Ge5SSe2Te2 (space group R3m) by r2SCAN -> volume per atom 24.8 Å3/atom
zinc-blende ZnS (space group F-43m), -0.5% biaxial strain in the (111) plane by LDA -> volume per atom 18.8 Å3/atom [observed: unstrained ZnS (F-43m): volume 19.78 Å³/atom (diffraction)]
Hg3NCl3 (space group Pm) by SOGGA (remark: doubtful) -> volume per atom 24.2 Å3/atom
ScIn2 (space group P6/mmm) by MACE-MPA-0 (machine-learned potential) -> volume per atom 23.3 Å3/atom
W5Mo3 (space group P4/mmm) by MACE-MPA-0 (machine-learned potential) -> volume per atom 15.9 Å3/atom
MgSbSe2I (space group C2/m), +0.8% uniaxial strain along [100] by r2SCAN -> volume per atom 28.6 Å3/atom
Cd3SnSe4 (space group I-42m), -1% uniaxial strain along [100] by r2SCAN+D3(BJ) -> volume per atom 30.6 Å3/atom
Pb3Sn3S4Se2 (space group P3m1), +1% uniaxial strain along [0001] by LAK (remark: doubtful: it relaxed to a cell whose proportions differ from the given one's by over 8%) -> volume per atom 30.0 Å3/atom
Ga7AsSb6 (space group R3m) by r2SCAN -> volume per atom 28.0 Å3/atom
Ga2PSb (space group I-42d) by r2SCAN -> volume per atom 24.1 Å3/atom
ThOsH6 (space group R-3m), at 6 GPa by PBEsol -> volume per atom 7.9 Å3/atom
Ge4SnSSe4 (space group R3m) by HSE06 -> volume per atom 23.8 Å3/atom
GaAlB3N5 (space group R3m), +1.5% biaxial strain in the (0001) plane by HSEsol -> volume per atom 7.9 Å3/atom
Cs2AgAs (space group Cmcm), +3% biaxial strain in the (001) plane by PET-OMAD-S (machine-learned potential) -> volume per atom 36.3 Å3/atom
Hf3TiC4 (space group Pmmm) by PBEsol -> volume per atom 11.7 Å3/atom
Hf3TiIn (space group Imm2), +3% uniaxial strain along [100] by MACE-MPA-0 (machine-learned potential) -> volume per atom 21.4 Å3/atom